First-principles data

compound, space group, functional, volume [Å³ per atom], experimental value
L10 NiFe, -, PBE, 11.3, volume = 11.49 Å³/atom (diffraction)
Na2Au2TeSe, P4mm, r2SCAN, 23.3, -